First-principles data

ordered Hf0.25Zr0.75O2 (I-42m) was studied in rSCAN, where its theoretical band gap equals 4.65 eV. Within DFT-PBE, tungsten sulfoselenide (P-6m2) (uniaxial strain ε = -2.25% along [11-20]) is found to have a theoretical band gap of 0.54 eV. In experiments on WSeS (P3m1), the optical gap is 1.89 eV (film, 1 layer, 4 K, reflectance contrast and photoluminescence). Within SCAN, strontium digallide (P6/mmm) (uniaxial strain ε = -1.5% along [1-100]) is found to have a theoretical band gap of 0.00 eV. Ga3As2Sb (I-4m2) was studied in DFT (LDA) (remark: doubtful: the gap is so narrow that the bands may be crossed or inverted), where its theoretical band gap equals 0.06 eV. Within HSE06@PBE, In4Ga4SSe7 (Pm) (uniaxial strain ε = +2.4% along [010]) is found to have a theoretical band gap of 1.01 eV. Within HSE06@PBE, LuTa3O9 (P21/m) (under biaxial strain of -2.25% in the (100) plane) is found to have a theoretical band gap of 5.49 eV. NaLaAg10 (P6/mmm) was studied in optB88-vdW, where its theoretical band gap equals 0.00 eV. Within HSE06@PBE, an ultrathin sheet of Sb2SeTe2 (uniaxial strain ε_xx = +1%, x ∥ shortest lattice vector) is found to have a theoretical band gap of 1.13 eV. InTl2GaSe4 (P2/m) (under biaxial strain of +1% in the (001) plane) was studied in revPBE, where its theoretical band gap equals 0.00 eV. BiSb3Se2Te4 (R3m) (under biaxial strain of +1% in the (0001) plane) was studied in PBE+D3(BJ) (remark: doubtful: the gap is so narrow that the bands may be crossed or inverted), where its theoretical band gap equals 0.05 eV. ScZnTlC2 (P-4m2) was studied in RPBE, where its theoretical band gap equals 0.00 eV. Ba2SnTiO6 (P4/mmm) was studied in DFT-HSE06, where its theoretical band gap equals 3.13 eV. Within MS2, TiVC2 (R-3m) is found to have a theoretical band gap of 0.00 eV. ordered AlAs0.5Sb0.5 (P-4m2) (P-4m2 configuration) was studied in HSE06@PBE, where its theoretical band gap equals 1.32 eV. Within SCAN, Ti3Nb2Ru5 (P2/m) is found to have a theoretical band gap of 0.00 eV. Within r²SCAN+rVV10, Ti2CO2 (I-4m2) (cell parameters taken from Ge2CO2) is found to have a theoretical band gap of 1.29 eV. Within AM05+U, barium iron niobate (P4/mmm) (+3.6% axial strain along [001] at fixed cross-section) (remark: not the ground state) is found to have a theoretical band gap of 0.00 eV. NaLiBa2As2 (P-62m) (+3% biaxial strain in the (10-10) plane, other dimensions held) was studied in HSE06@PBE, where its theoretical band gap equals 1.37 eV. indium monotelluride (R3m) was studied in HSE06@PBE, where its theoretical band gap equals 0.66 eV. When InTe (I4/mcm) is measured, the band gap is 0.22 eV (polycrystal, optical absorption). beta-germanium nitride (under biaxial strain of +2.4% in the (0001) plane) was studied in DFT-HSE06, where its theoretical band gap equals 2.90 eV. Li2Cr3TeO8 (R-3m) was studied in revTPSS, where its theoretical band gap equals 0.27 eV. HfZrVRe3 (P63mc) was studied in DFT-PBE, where its theoretical band gap equals 0.00 eV. Within optB86b-vdW, AgCu3Ni2Sn2 (Amm2) (under biaxial strain of +1.5% in the (010) plane) is found to have a theoretical band gap of 0.00 eV. Pb2F2ClBr (P4mm) (+3% uniaxial strain along [100]) was studied in GW (G0W0@PBE), where its theoretical band gap equals 4.24 eV. Within HSE03, zinc-blende Si0.5Ge0.5 is found to have a theoretical band gap of 0.97 eV. Measurements on Si0.5Ge0.5 (alloy, amorphous) find an optical gap of 1.45 eV (film, hydrogenated a-Si,Ge:H, about 50 at.% Ge, glow discharge, Tauc plot). Within DFT-PBE, Sr2TiSnO6 (I4/m) is found to have a theoretical band gap of 2.90 eV. Within PBE0, Ti2PdPtGeSi (Pmm2) is found to have a theoretical band gap of 1.85 eV. Within HSE06@PBE, ordered Zn0.5Hg0.5S (P3m1) (cell parameters taken from CdHgS2) is found to have a theoretical band gap of 1.01 eV. Within HSE06@PBE, hexagonal lanthanum oxide (P-3m1) (+2% axial strain along [0001] at fixed cross-section) (remark: doubtful) is found to have a theoretical band gap of 5.83 eV. In the lab, unstrained La2O3 (P-3m1) shows a band gap of 5.5 eV (optical edge). Sc2InN3 (P-3m1) (under biaxial strain of +2.4% in the (0001) plane) was studied in DFT-r2SCAN, where its theoretical band gap equals 1.49 eV. YGaN2 (P-4m2) was studied in PBE0, where its theoretical band gap equals 2.26 eV. LaY3N4 (Cmmm) was studied in r²SCAN0, where its theoretical band gap equals 2.01 eV.